Simulation summary

Compound & Space group & Case & Method & Remark & Result & lab value \\
\hline
cubic TaSi & Pm$\bar{3}$m, cubic & - & PW91 & - & density of states within about 0.2 eV of the Fermi level 0.794 states/eV per atom; Drude plasma energy (mean over directions) 6.491 eV; resistivity times mean free path, ρλ (mean over directions) 6.989 10⁻¹⁶ Ω m² & - \\
zinc-blende GaP & F-43m & - & PBEsol & - & volume 20.1 Å³ per atom & volume = 20.24 Å³/atom (diffraction) \\
rhombohedral magnesium germanium nitride (MgGeN$_{2}$) & R3m, rhombohedral & +1.5% biaxial strain in the (0001) plane & PBE & - & energy relative to the unstrained cell 5.092 meV/atom; mean in-plane stress, positive in tension 4.367 GPa & - \\
copper (Cu) & - & -0.8% biaxial strain in the (001) plane & GFN1-xTB (tight binding) & - & energy relative to the unstrained cell 0.386 meV/atom; mean in-plane stress, positive in tension -0.579 GPa & - \\
tetragonal Nb$_{2}$Zr$_{2}$CN & P4mm, tetragonal & - & PET-MAD-S 1.6 (machine-learned potential) & - & lowest optical phonon at the zone centre (negative if imaginary) 115.1 cm⁻¹ & - \\
stishovite (silica) & - & -2% uniaxial strain along [110] & PBEsol & - & mean transverse strain 0.217 % & - \\
rhombohedral CdZnSe$_{2}$ & R3m, rhombohedral & - & PBEsol & - & bulk modulus 57 GPa & - \\
rhombohedral potassium lanthanum sulfide (KLaS$_{2}$) & R$\bar{3}$m, rhombohedral & - & PET-OMAD-S (machine-learned potential) & - & elastic constant C44 19.89 GPa; Poisson's ratio (Hill average) 0.275; longitudinal speed of sound in a polycrystal 4.188 km/s; transverse speed of sound in a polycrystal 2.333 km/s; elastic Debye temperature 254.0 K & - \\
tetragonal TiTaSi$_{2}$ & P4/mmm, tetragonal & on the lattice of TiTaAl2 & PBE & doubtful & mean Fermi velocity 4.115 10⁵ m/s & - \\
TaRuRhAl & P4mm & - & PET-OMat-S (machine-learned potential) & - & bulk modulus 210 GPa & - \\
cadmium telluride (CdTe) & - & +2.4% biaxial strain in the (001) plane, other dimensions held & PBE0 & - & calculated band gap 1.90 eV & unstrained CdTe (zinc blende, F-43m): band gap = 1.5 eV \\
cubic HfZn$_{3}$ & Fm$\bar{3}$m, cubic & - & PBEsol & - & bulk modulus 112 GPa & - \\
graphite (C) & P63/mmc & +1.5% shear strain between [1-100] and [11-20] & rev-vdW-DF2 & - & energy relative to the unstrained cell 2.310 meV/atom; shear stress 6.053 GPa & - \\
cubic RhCuAl$_{2}$ & Fm$\bar{3}$m, cubic & - & PET-OMat-S (machine-learned potential) & - & energy of formation -0.62 eV per atom & - \\
hexagonal TaNbC$_{2}$ & P$\bar{6}$m2, hexagonal & - & PET-OMAD-S (machine-learned potential) & - & elastic constant C44 80.26 GPa; Poisson's ratio (Hill average) 0.304; longitudinal speed of sound in a polycrystal 6.234 km/s; transverse speed of sound in a polycrystal 3.311 km/s; elastic Debye temperature 490.4 K & - \\
Heusler HfPd2Al & Fm-3m & at 16 GPa & PBEsol & without LO-TO splitting & top optical phonon 284 cm⁻¹ & - \\